Calculated properties

orthorhombic Sn₅Ge₄Si [Imm2] / GFN1-xTB (tight binding) (remark: without LO-TO splitting) / highest zone-center phonon frequency: 303 cm⁻¹
tetragonal AgInSb [P4/nmm] / PBEsol (remark: without LO-TO splitting) / highest zone-center phonon frequency: 143 cm⁻¹
A15 Nb₃Sb / PBEsol (remark: without LO-TO splitting) / highest zone-center phonon frequency: 249 cm⁻¹ [experiment: highest zone-centre phonon 257 cm⁻¹ (single crystal, 283 K, Raman scattering)]
WAlO4 [Cmmm] / PBEsol (remark: without LO-TO splitting) / highest zone-center phonon frequency: 868 cm⁻¹
InGaSbP [P4/nmm] / PET-MAD-S 1.6 (machine-learned potential) (remark: without LO-TO splitting) / highest zone-center phonon frequency: 221 cm⁻¹
monoclinic Sr₂Ca₂Cd₂P₂BiSb [Cm], cell parameters taken from Sr₂Ca₂Mg₂P₂BiSb / r²SCAN (remark: without LO-TO splitting) / highest zone-center phonon frequency: 256 cm⁻¹
triclinic SnGe₂S₅Te [P1], cell parameters taken from Hf₂SnS₅Te / rVV10 (remark: without LO-TO splitting) / highest zone-center phonon frequency: 300 cm⁻¹
cubic MoMn₂Al [Fm3̄m], -4.5% (001) biaxial strain, out-of-plane dimension fixed / MACE-MPA-0 (machine-learned potential) (remark: without LO-TO splitting) / highest zone-center phonon frequency: 407 cm⁻¹